Crystal  Symmetry  experiment  Method  Formation energy per atom [eV/atom]
Cs3Na3Bi2  R-3m  -  r²SCAN+rVV10  -0.5
RbNaO  P4/nmm  -  DFT-r2SCAN  -1.2
KSrSb  P4/nmm  -  DFT-r2SCAN  -0.9
BaLu2F8  C2/m  -  DFT-r2SCAN  -4.4
BiSBr  Pnma  formation enthalpy -168.2 kJ/mol (powder, 298 K, decomposition pressure measurements)  r²SCAN+rVV10  -0.6
ScTiPt2  Fm-3m  -  DFT-r2SCAN  -1.0
KIn(CO3)2  Pbcn  -  DFT-r2SCAN  -1.7
MgIn2Se4  Imma  -  r²SCAN+rVV10  -0.9